Computed values

r2SCANh predicts that RaMoF6 (R-3m) (-2% biaxial strain in the (11-20) plane) has a highest spin magnetic moment among all atomic sites of 1.712 Bohr magnetons.

DFT (r2SCAN) gives MnScAsO (P4/nmm, No. 129) (spins up-up-down-down) a highest spin magnetic moment among all atomic sites of 2.829 Bohr magnetons.

r2SCAN+D3(BJ)-ATM predicts that C14H22CuN4 (P-1) has a highest spin magnetic moment among all atomic sites of 0.615 Bohr magnetons.

DFT (PBEsol) predicts that the neptunium bromide NpBr4 (I4_1/amd, No. 141) (+1.5% biaxial strain in the (100) plane) has a highest spin magnetic moment among all atomic sites of 3.088 Bohr magnetons, a total energy per atom referenced to zero strain of 2.944 meV/atom and a mean in-plane stress σ_∥ (positive = tensile) of 1.027 GPa.

MGGAC predicts that CsTiSe2 (C2/c) (-1% biaxial strain in the (100) plane) has a highest spin magnetic moment among all atomic sites of 0.908 Bohr magnetons.

BLYP predicts that the rubidium manganese bromide Rb2MnBr4 (Fmmm, No. 69) has a highest spin magnetic moment among all atomic sites of 4.464 Bohr magnetons.

Experimentally, WNiO4 (P2/c) has an ordered moment of 2.25 μB (single crystal, for Ni, single-crystal neutron diffraction). DFT (r2SCAN) gives wolframite-type WNiO4 a highest spin magnetic moment among all atomic sites of 1.665 Bohr magnetons and a median of the optical transition energies of 5.783 eV.

DFT (PBEsol) predicts that PbMnWO6 (P312) (spins parallel) has a highest spin magnetic moment among all atomic sites of 2.692 Bohr magnetons.